{"compound": "B1 caesium fluoride", "method": "optB86b-vdW", "atomic volume [Å3/atom]": 27, "observed": "volume 27.11 Å³/atom (diffraction)"}
{"compound": "ZnCr2Se4", "space_group": "Fd-3m", "method": "OFR2", "atomic volume [Å3/atom]": 20}